First-principles data

Crystal & Space group & Theory & Result & measured \\
\hline
Y$_3$RuGa & Fmmm, orthorhombic & r²SCAN & electric field gradient V$_{zz}$ at Ru -11.4 ×10²¹ V/m²; asymmetry parameter of the electric field gradient at Ru 0.27; magnitude of C$_Q$(Ru) 126 MHz; highest nuclear quadrupole resonance frequency of ruthenium 37.4 MHz; electric field gradient V$_{zz}$ at Ga 3.65 ×10²¹ V/m²; asymmetry parameter of the electric field gradient at Ga 0.87 & - \\
BaAg3Ga2 & C2/m & r²SCAN & electric field gradient V$_{zz}$ at Ba -4.16 ×10²¹ V/m²; asymmetry parameter of the electric field gradient at Ba 0.73; magnitude of C$_Q$(Ba) 23.7 MHz; highest nuclear quadrupole resonance frequency of barium 12.9 MHz & - \\
BaCa$_2$Ga$_2$Al$_3$ & P6$_3$/mmc, hexagonal & r²SCAN & electric field gradient V$_{zz}$ at Al 0.58 ×10²¹ V/m²; asymmetry parameter of the electric field gradient at Al 0.22; magnitude of C$_Q$(Al) 2.07 MHz; highest nuclear quadrupole resonance frequency of aluminum 0.614 MHz & - \\
HgAu2Te2 & C2/m & r2SCAN+rVV10 & electric field gradient V$_{zz}$ at Te 26.8 ×10²¹ V/m²; asymmetry parameter of the electric field gradient at Te 0.74 & - \\
Li$_3$MnV(P$_2$O$_7$)$_2$ & P1, triclinic & r2SCAN+U & electric field gradient V$_{zz}$ at Mn 0.46 ×10²¹ V/m²; asymmetry parameter of the electric field gradient at Mn 0.18; magnitude of C$_Q$(Mn) 3.68 MHz; highest nuclear quadrupole resonance frequency of manganese 1.10 MHz; electric field gradient V$_{zz}$ at V -8.02 ×10²¹ V/m²; asymmetry parameter of the electric field gradient at V 0.45 & - \\
ordered Na$_2$AgAs$_{0.5}$P$_{0.5}$ & Amm2, orthorhombic & r²SCAN & electric field gradient V$_{zz}$ at Ag -20.8 ×10²¹ V/m²; asymmetry parameter of the electric field gradient at Ag 0.35; electric field gradient V$_{zz}$ at As -5.40 ×10²¹ V/m²; asymmetry parameter of the electric field gradient at As 0.57; magnitude of C$_Q$(As) 40.6 MHz; highest nuclear quadrupole resonance frequency of arsenic 21.4 MHz & - \\
SbF$_3$ & Imm2, orthorhombic & r2SCAN+rVV10 & electric field gradient V$_{zz}$ at Sb -35.8 ×10²¹ V/m²; asymmetry parameter of the electric field gradient at Sb 0.38; magnitude of C$_Q$(Sb) 471 MHz; highest nuclear quadrupole resonance frequency of antimony 137 MHz & SbF3 (Ama2): field gradient asymmetry 0.052 (for Sb, at 298 K, by nuclear quadrupole resonance), quadrupole coupling 527.1 MHz (for Sb, for ¹²¹Sb, at 298 K, by nuclear quadrupole resonance) \\
Li$_3$Ga$_2$ & R$\bar{3}$m, rhombohedral & r²SCAN & electric field gradient V$_{zz}$ at Ga 0.73 ×10²¹ V/m²; asymmetry parameter of the electric field gradient at Ga 0.00; magnitude of C$_Q$(Ga) 3.02 MHz; highest nuclear quadrupole resonance frequency of gallium 1.51 MHz & - \\
La$_3$Cu$_2$S$_6$ & I4/mmm, tetragonal & r²SCAN & electric field gradient V$_{zz}$ at Cu -1.59 ×10²¹ V/m²; asymmetry parameter of the electric field gradient at Cu 0.00; magnitude of C$_Q$(Cu) 8.43 MHz; highest nuclear quadrupole resonance frequency of copper 4.22 MHz & - \\
AgPdSe3 & C2/m & r²SCAN & electric field gradient V$_{zz}$ at Ag 5.83 ×10²¹ V/m²; asymmetry parameter of the electric field gradient at Ag 0.07 & - \\
NiSc$_2$N$_2$ & I4/mmm, tetragonal & r²SCAN & electric field gradient V$_{zz}$ at Ni -3.57 ×10²¹ V/m²; asymmetry parameter of the electric field gradient at Ni 0.00; magnitude of C$_Q$(Ni) 14.0 MHz; highest nuclear quadrupole resonance frequency of nickel 6.98 MHz; electric field gradient V$_{zz}$ at Sc 3.61 ×10²¹ V/m²; asymmetry parameter of the electric field gradient at Sc 0.00 & - \\
Sc6RhAg & I4/mmm & r²SCAN & electric field gradient V$_{zz}$ at Rh -2.48 ×10²¹ V/m²; asymmetry parameter of the electric field gradient at Rh 0.00; electric field gradient V$_{zz}$ at Ag -2.89 ×10²¹ V/m²; asymmetry parameter of the electric field gradient at Ag 0.00 & - \\
Ni$_5$Cu$_5$Zn$_2$ & C2/m, monoclinic & r²SCAN & electric field gradient V$_{zz}$ at Zn 1.30 ×10²¹ V/m²; asymmetry parameter of the electric field gradient at Zn 0.74; magnitude of C$_Q$(Zn) 3.82 MHz; highest nuclear quadrupole resonance frequency of zinc 1.06 MHz & - \\
Ra$_2$PtH$_6$ & Cmce, orthorhombic & r²SCAN & electric field gradient V$_{zz}$ at Ra 5.01 ×10²¹ V/m²; asymmetry parameter of the electric field gradient at Ra 0.05 & - \\
ullmannite-type IrSbSe & - & r²SCAN & electric field gradient V$_{zz}$ at Sb 42.4 ×10²¹ V/m²; asymmetry parameter of the electric field gradient at Sb 0.00; magnitude of C$_Q$(Sb) 557 MHz; highest nuclear quadrupole resonance frequency of antimony 167 MHz; electric field gradient V$_{zz}$ at Se 3.78 ×10²¹ V/m²; asymmetry parameter of the electric field gradient at Se 0.00 & - \\
Ba$_2$ZnGe$_2$ & C2/m, monoclinic & r²SCAN & electric field gradient V$_{zz}$ at Zn 8.30 ×10²¹ V/m²; asymmetry parameter of the electric field gradient at Zn 0.11; magnitude of C$_Q$(Zn) 24.5 MHz; highest nuclear quadrupole resonance frequency of zinc 7.33 MHz & - \\
Mg$_2$Ir$_3$Sn$_2$ & R$\bar{3}$m, rhombohedral & r²SCAN & electric field gradient V$_{zz}$ at Mg -1.76 ×10²¹ V/m²; asymmetry parameter of the electric field gradient at Mg 0.00; magnitude of C$_Q$(Mg) 8.47 MHz; highest nuclear quadrupole resonance frequency of magnesium 2.54 MHz; electric field gradient V$_{zz}$ at Sn 16.3 ×10²¹ V/m²; asymmetry parameter of the electric field gradient at Sn 0.00 & - \\
Ag$_4$ZnAl & Cmmm, orthorhombic & r²SCAN & electric field gradient V$_{zz}$ at Al 0.11 ×10²¹ V/m²; asymmetry parameter of the electric field gradient at Al 0.35; magnitude of C$_Q$(Al) 0.406 MHz; highest nuclear quadrupole resonance frequency of aluminum 0.119 MHz & - \\
HfZrRhZn & P4mm, tetragonal & r²SCAN & electric field gradient V$_{zz}$ at Hf 0.07 ×10²¹ V/m²; asymmetry parameter of the electric field gradient at Hf 0.00; magnitude of C$_Q$(Hf) 5.71 MHz; highest nuclear quadrupole resonance frequency of hafnium 1.22 MHz; electric field gradient V$_{zz}$ at Zr -1.22 ×10²¹ V/m²; asymmetry parameter of the electric field gradient at Zr 0.00 & - \\
KAuPSeS$_2$ & C2/m, monoclinic & r2SCAN+rVV10 & electric field gradient V$_{zz}$ at K -0.58 ×10²¹ V/m²; asymmetry parameter of the electric field gradient at K 0.65; magnitude of C$_Q$(K) 0.845 MHz; highest nuclear quadrupole resonance frequency of potassium 0.451 MHz; electric field gradient V$_{zz}$ at P -1.65 ×10²¹ V/m²; asymmetry parameter of the electric field gradient at P 0.31 & - \\
KSr$_3$PtO$_6$ & R$\bar{3}$c, rhombohedral & r²SCAN & electric field gradient V$_{zz}$ at K -6.80 ×10²¹ V/m²; asymmetry parameter of the electric field gradient at K 0.00; magnitude of C$_Q$(K) 9.91 MHz; highest nuclear quadrupole resonance frequency of potassium 4.96 MHz; electric field gradient V$_{zz}$ at Sr -8.89 ×10²¹ V/m²; asymmetry parameter of the electric field gradient at Sr 0.18 & - \\
HfTiPd & P4/nmm & r²SCAN & electric field gradient V$_{zz}$ at Hf 5.14 ×10²¹ V/m²; asymmetry parameter of the electric field gradient at Hf 0.00; magnitude of C$_Q$(Hf) 419 MHz; highest nuclear quadrupole resonance frequency of hafnium 89.8 MHz; electric field gradient V$_{zz}$ at Ti 1.93 ×10²¹ V/m²; asymmetry parameter of the electric field gradient at Ti 0.00 & - \\
C$_4$H$_5$N$_3$O$_4$S & P2$_1$/c, monoclinic & r2SCAN+rVV10 & electric field gradient V$_{zz}$ at S 18.4 ×10²¹ V/m²; asymmetry parameter of the electric field gradient at S 0.69; magnitude of C$_Q$(S) 30.8 MHz; highest nuclear quadrupole resonance frequency of sulfur 16.6 MHz & - \\
Mg$_4$CrRh$_5$ & P4/mmm, tetragonal & r²SCAN & electric field gradient V$_{zz}$ at Cr -1.09 ×10²¹ V/m²; asymmetry parameter of the electric field gradient at Cr 0.33; magnitude of C$_Q$(Cr) 3.94 MHz; highest nuclear quadrupole resonance frequency of chromium 2.01 MHz & - \\